Computed values

C54 Ge2Ti (Fddd) (compare: elements) was studied in RPBE, where its volume in RPBE equals 16.56 Å³ per atom and its formation energy in RPBE equals -0.379 eV per atom. As measured, it has a volume of 15.97 Å³/atom (diffraction).